DFT results

Formula, Symmetry, Functional, Remark, Result, measured
K4BeAs2, "R-3m, #166", HSE06, -, calculated min. direct gap 1.57 eV; calculated energy gap including spin-orbit interaction 1.49 eV, -
RbMg4P3, "P4/mmm, #123", HSE06, -, calculated min. direct gap 2.16 eV; calculated energy gap including spin-orbit interaction 1.92 eV, -
K2ZrO3, Pnma, r2SCAN, -, calculated min. direct gap 4.38 eV, -
BaGd2Se4, "Pnma, #62", HSE06, -, calculated min. direct gap 2.19 eV, -
In6MoO12, R-3, HSE06, -, calculated min. direct gap 3.72 eV; calculated energy gap including spin-orbit interaction 3.66 eV, -
PbSe2, Fd-3m, HSE06, -, calculated min. direct gap 0.28 eV, -
Ag2MgSiTe4, "I-42m, #121", r2SCANh, -, calculated min. direct gap 1.52 eV; calculated energy gap including spin-orbit interaction 1.32 eV; density 5.18 g/cm³; E_hull (compound itself excluded from the hull) 16 meV/atom, -
double perovskite Sr2NiUO6, -, HSEsol, -, calculated min. direct gap 3.28 eV; density 7.18 g/cm³; E_hull (compound itself excluded from the hull) 29 meV/atom, -
RbLiCdSe2, I-4m2, HSE06, -, calculated min. direct gap 2.45 eV, -
Bi2FeO6, "C2/c, #15", HSE06, -, calculated min. direct gap 2.01 eV, -
Na2Pb3S4, "C2/m, #12", HSE06, -, calculated min. direct gap 2.12 eV, -
Zr3Ni3Sb4, "I-43d, #220", HSE06, -, calculated min. direct gap 0.88 eV, -
terbium chromate(V), "I41/a, #88", r2SCAN+U, 4f levels left out, calculated min. direct gap 0.85 eV, -
PdTeI2, "P-1, #2", HSE06, -, calculated min. direct gap 1.13 eV, -
tin(II) tungstate, "Pnna, #52", HSE06, -, calculated min. direct gap 2.15 eV, "SnWO4 (β (cubic), P213): band gap 2.7 eV (direct, approximate)"
TeO2, P212121, r2SCAN+rVV10, -, calculated min. direct gap 3.59 eV, "TeO2 (alpha-TeO2 (paratellurite), P41212): smallest direct gap 3.79 eV (powder, diffuse reflectance spectroscopy)"
LuMn2O5, "Pbam, #55", HSE06, -, calculated min. direct gap 3.02 eV; calculated energy gap including spin-orbit interaction 2.83 eV, -
Dy2NiReO6, "P21/c, #14", r2SCAN+U, 4f levels left out, calculated min. direct gap 2.20 eV, -
platinum(II) sulfate, "C2/c, #15", HSE06, -, calculated min. direct gap 3.66 eV, -
K2Sn(BO3)2, R-3m, HSE06, -, calculated min. direct gap 4.31 eV, -
GeSiSe3, "C2/m, #12", HSE06, -, calculated min. direct gap 1.57 eV, -
Na2PdS2, Cmc21, HSE06+D3, -, calculated min. direct gap 2.68 eV; density 3.87 g/cm³; E_hull (compound itself excluded from the hull) -33 meV/atom, -
CsZnScS3, "Cmcm, #63", HSE06, -, calculated min. direct gap 3.27 eV; calculated energy gap including spin-orbit interaction 3.20 eV, -
Sc4GeTe4, "C2/m, #12", r2SCAN0, -, calculated min. direct gap 1.62 eV; density 5.23 g/cm³; E_hull (compound itself excluded from the hull) 4 meV/atom, -